Simulation summary

* C12H32Se2Si4 (P-1): r2SCAN+rVV10 calculated Eg^dir 3.89 eV
* Sr₃Fe₂O₅Br₂ (I4/mmm, no. 139): HSE06 maximum magnitude of the atomic-sphere moment μ(Fe) 3.80 μB; vs expt.: ordered moment = 4.07 μB (for Fe, at 2 K, by neutron diffraction, on a powder)